Simulation summary

Ca2Na (P-3m1) | r²SCAN | mean atomic volume 42.3 Å³ per atom
Ba2Mg2O12Sb2W (P312) | r²SCAN | mean atomic volume 15.3 Å³ per atom
CaP4Zr3 (R-3m) | r²SCAN | mean atomic volume 19.8 Å³ per atom
LiSiON (Pca21) | r²SCAN+D4 | mean atomic volume 9.7 Å³ per atom
Zr2Nb3Al (P63/mmc) | r²SCAN | mean atomic volume 19.6 Å³ per atom
AsNaTe2 (R-3m) | r²SCAN+rVV10 | mean atomic volume 28.2 Å³ per atom
HgHCO3 (P-1) | HSE06+D3 | mean atomic volume 13.4 Å³ per atom
B2O3 (boron trioxide) (Fdd2) | r²SCAN | mean atomic volume 10.7 Å³ per atom [experiment: B2O3 (P3121): volume 9.05 Å³/atom (diffraction)]